DFT results

1. NaH (space group Fm-3m): r2SCAN volume 14 Å^3/atom; vs expt.: volume = 14.53 Å³/atom (diffraction)
2. orthorhombic Fe2Ru3Ni3 (space group Pmmm), uniaxial strain ∥ [010]: +1.2%: PBEsol volume 12 Å^3/atom